First-principles data

formula; symmetry; system; theory; remark; result; lab value
Ca2TiVO6; C2/m; -; HSE06; -; "density of states within about 0.4 eV of the Fermi level 0.000 states/eV per atom; largest spin moment on one atom 0.828 μB"; -
SnAg3; P63/mmc, no. 194; neutral N_i defect, 24-atom cell; PBEsol; -; density of states within about 0.4 eV of the Fermi level 0.283 states/eV per atom; -
SnLi4SiS6; P1, no. 1; -; PBEsol; doubtful; hole mass (harmonic mean over directions) 1.633 m_e; -
Sn2Cd3MgO6; Pm, no. 6; Ge_Sn defect (site 2 of 2), 1 in 8; HSE06+D3(BJ); -; "computed widest gap near the Fermi level 1.575 eV; computed gap between filled and empty levels 1.575 eV"; -
GaPSe3Te; P1, no. 1; Si_Ga defect, 1 in 6; PET-OMAD-S (machine-learned potential); -; substitution energy 0.73 eV; -
WSb2S; C2/m; (110) surface, 6.3 Å film; PBEsol; -; computed band gap 0.00 eV; -
Nb4Rh; R-3m; (11-20) surface, 9.1 Å film; r²SCAN; -; surface energy 2.30 J/m2; -
ZnFrI3; Cmc21, no. 36; -; HSE06; -; computed smallest direct gap 4.161 eV; -
Sc3SiC; Pm-3m, no. 221; Pb_Si defect, 1 in 8; r²SCAN+rVV10; -; density of states within about 0.4 eV of the Fermi level 0.412 states/eV per atom; -
NiIrCr (010); P21/m, no. 11; 8.3 Å film; HSE06; -; density of states within about 0.2 eV of the Fermi level 0.578 states/eV per atom; -
InSbGeTe4; -; Ni substituting for In in a sheet, 1 in 4; r²SCAN; -; "lattice constant a 4.224 Å; height between the outermost atoms 10.76 Å; mean distance from the doped site to its 6 nearest neighbours 2.728 Å; change in area per atom -1.950 %"; -
Ti2VSi2; P4/mbm; -; MS-B86bl; -; density of states within about 0.4 eV of the Fermi level 0.591 states/eV per atom; -
Ac2SiBr2; P-3m1, no. 164; two-dimensional crystal, 3 layers; HSE06+D3(BJ); -; electron affinity 4.02 eV; -
Hf3Mg5; P4/mmm, no. 123; -; PET-OMat-S (machine-learned potential); -; lowest optical phonon at the zone centre (negative if imaginary) 59.86 cm⁻¹; -
rhombohedral As2Te3; -; two-dimensional crystal, 1 layer; MS2; -; hole mass (harmonic mean over directions) 0.224 m_e; -
Zn5Rh5Sr2; Pmmm, no. 47; Eu_Sr defect (next to 12 Rh and 6 Zn), 1 in 4; r²SCAN; -; "density of states within about 0.4 eV of the Fermi level 0.776 states/eV per atom; spin polarisation near the Fermi level 30.59 %; net spin moment of the cell 6.732 μB; largest spin moment on one atom 6.727 μB"; -
SnPdBa (001); P213, no. 198; 14.2 Å film; PBEsol; -; density of states within about 0.2 eV of the Fermi level 0.528 states/eV per atom; -
Cu3CoZr4; Pmm2, no. 25; neutral V_Zr defect (next to 7 Cu), 32-atom cell, from the pure elements; SevenNet-l3i5 (machine-learned potential); -; formation energy 2.04 eV; -
ilmenite-type MgGeO3; R-3; -; r²SCAN0; -; computed band gap 7.25 eV; MgGeO3 (Pbca): optical gap 5.68 eV (polycrystal, 295 K, diffuse reflectance)
Hg3Cd2Te5; Imm2, no. 44; -; PBEsol; -; formation energy -0.24 eV/atom; -
MgBa2SeO6 (110); Fm-3m, no. 225; 8.4 Å film; SOGGA; -; ionization potential 5.24 eV; -
KNaMg2P2; P4mm; Te substituting for P (site 2 of 2), 1 in 8; AM05; doubtful: the k-mesh, or the interpolation on it, may be too coarse; "net spin moment of the cell 0.295 μB; largest spin moment on one atom 0.065 μB"; -
InIr4Se8; I-4m2, no. 119; Pt_Ir defect, 1 in 8; r²SCAN+SOC; doubtful: it includes the strain energy of another functional's geometry; substitution energy -0.37 eV; -
NiY2F8 (001); C2/m, no. 12; 8.6 Å film; HSE06; -; largest spin moment on one atom 1.796 μB; -
In3AsSSe2 (100); Pmn21, no. 31; 10.3 Å film; HISS; -; computed smallest direct gap 2.176 eV; -
FeBiO4; Cmmm; -; r²SCAN+rVV10; -; volume 12.0 Å³/atom; -
Ni2PdCo (11-20); R3m, no. 160; 5.1 Å film; HSE06; doubtful: the run may have ended in a false, metastable or unconverged electronic or spin state; magnetic moment 1.00 μB/atom; -
NiCoMo2; P4/mmm, no. 123; neutral Co_Mo defect, 32-atom cell; r²SCAN; -; "mean outward shift of the defect site's first shell of neighbours -0.037 Å; largest shift of a host atom 0.061 Å"; -
Pt2CuIn4; R-3m; (10-11) surface, 3.7 Å film; r²SCAN; -; "mean distance to the nearest neighbour 2.654 Å; distance between the film's outermost nuclei 1.858 Å; shortest distance between two atoms 2.616 Å"; -
RhCu3; I4/mmm; -; vdW-DF3-opt1; -; "density of states within about 0.2 eV of the Fermi level 0.684 states/eV per atom; mean Fermi velocity 2.233 10⁵ m/s"; -
Cr4SbSe8; R-3m, no. 166; -; HSE06; -; largest spin moment on one atom 3.193 μB; -
Ru2Mo5MnC4N4; P-3m1, no. 164; far pair; r²SCAN+SOC; doubtful: the cells may differ in a second way, such as a distortion that only some of them made, so their differences needn't come from the stated change; interaction energy of the pair (negative for attraction) 0.212 eV; -